Computed values

We ran MACE-MPA-0 (machine-learned potential) on orthorhombic Al2NiPt(110) surface (Pmmm) (6.4 Å thick film) and found that its γ_surf is 1.2 J m-2.
We ran DFT-PBE on a neutral V_Mg center in cubic F3MgRb (35-atom supercell, elemental reference states) and found that its formation enthalpy is 11.8 eV.
When cubic ordered CdTe0.25Se0.75 (P-43m) is calculated with DFT-PBE, the volume is 31 Å3/atom.
We ran MACE-MPA-0 (machine-learned potential) on PtNi4 (C2/m) and found that its lowest zone-centre optic mode frequency (negative when imaginary) is 113.1 cm⁻¹.
When monoclinic Al3As8Ga2In3 (Pm) is calculated with DFT (LDA), the volume is 24 Å3/atom.
Experiment gives undoped Se (P3121) a band gap of 1.8 eV (0 K). We ran PBE+D3(BJ) on a neutral Li interstitial in Se (P3121) (under -1% of biaxial strain in the (0001) plane, 27-atom cell) and found that its theoretical widest gap in the density of states around EF is 0.211 eV and its theoretical E_LUMO − E_HOMO is 0.000 eV.
As measured, unstrained GeLi2S4Sr (tetragonal, I-42m) has a band gap of 3.75 eV. When tetragonal GeLi2S4Sr (I-42m) (+0.8% biaxial strain in the (001) plane) is calculated with DFT-HSE06, the theoretical widest gap in the density of states around EF is 3.149 eV and the theoretical E_LUMO − E_HOMO is 3.149 eV.
When a neutral B_i center in tetragonal Pd (I4/mmm) (+1% biaxial (001) strain, 27-atom supercell, elemental reference states) is calculated with DFT-PBEsol, the formation enthalpy is -1.1 eV.
When C54-Si2Ti(001) surface (6.4 Å thick film) is calculated with DFT (LDA), the DOS within ~0.2 eV of EF is 0.880 states/eV per atom.
When a sheet of GeSn2S3Se3 (Cm) (1 layer) is calculated with rev-vdW-DF2 (remark: doubtful), the valence band maximum below the vacuum level is 6.0 eV.
When orthorhombic Co2P2ReW(100) surface (Pmn21) (7.6 Å thick film) is calculated with DFT-PBEsol, the vacuum work function is 5.1 eV.
When MgSn2Ge3O6 (Pmm2) is calculated with rVV10 (remark: doubtful: the cell and its end members may not have kept one structure), the E_mix (ref. MgSn5O6 and MgGe5O6, both Pmm2) is 12.19 meV/atom.
When a sheet of Fe4SeS3 is calculated with DFT-PBE (remark: doubtful: the cell and its end members may not have kept one structure), the mixing enthalpy ΔH_mix with respect to FeS and FeSe in the same 2D structure is -3.935 meV/atom.
We ran DFT-PBE on Zr substituting for Sr in C14 SrMg2 (P63/mmc) (8.33% Zr) and found that its DOS within ~0.4 eV of EF is 0.797 states/eV per atom.
We ran DFT-PBEsol on rhombohedral Ga2Li3 (R-3m) and found that its DOS within ~0.2 eV of EF is 0.184 states/eV per atom.
We ran DFT-PBEsol on monoclinic CHf4N3 (C2/m) and found that its DOS within ~0.4 eV of EF is 0.258 states/eV per atom.
When a neutral W_Hf center (site 1 of 2) in trigonal Hf2N6Nb3W (P3m1) (48-atom supercell, elemental reference states) is calculated with DFT-PBE, the formation enthalpy is 2.7 eV.
We ran HSE06@PBE on a (001)-oriented surface of niningerite (MgS) (15.7 Å thick film) and found that its electron affinity (EA) is 2.3 eV.
When monoclinic CuP2(001) surface (P21/c) (10.5 Å thick film) is calculated with PBE+D3(BJ) (remark: doubtful: it includes the strain energy of another functional's geometry), the γ_surf is 1.6 J m-2.
When orthorhombic ordered NiSi0.5Ge0.5(010) surface (Pmc21) (17.2 Å thick film) is calculated with PET-OMat-S (machine-learned potential), the γ_surf is 1.8 J m-2.
As measured, GeO2 (P42/mnm) has a band gap of 4.68 eV (rutile, 10 K, optical absorption). We ran DFT-HSE06 on rutile GeO2 (P42/mnm) and found that its theoretical widest gap in the density of states around EF is 3.577 eV and its theoretical E_LUMO − E_HOMO is 3.577 eV.
When orthorhombic CdMgO4Zn2(010) surface (Amm2) (7.9 Å thick film) is calculated with DFT-PBEsol, the valence band maximum below the vacuum level is 5.6 eV.
When Ga0.5In0.5Sb (alloy, F-43m) is measured, the band gap is 0.34 eV. When CuPt-ordered Ga0.5In0.5Sb is calculated with DFT-r2SCAN (remark: doubtful: so small a gap may close between the k-points), the theoretical bandgap energy is 0.0 eV.
When Re2RuPtSi2 (Pmn21) is calculated with DFT-PBEsol, the unit-cell parameter a is 3.941 Å, the length of lattice vector b is 5.852 Å and the unit-cell edge length c is 7.090 Å.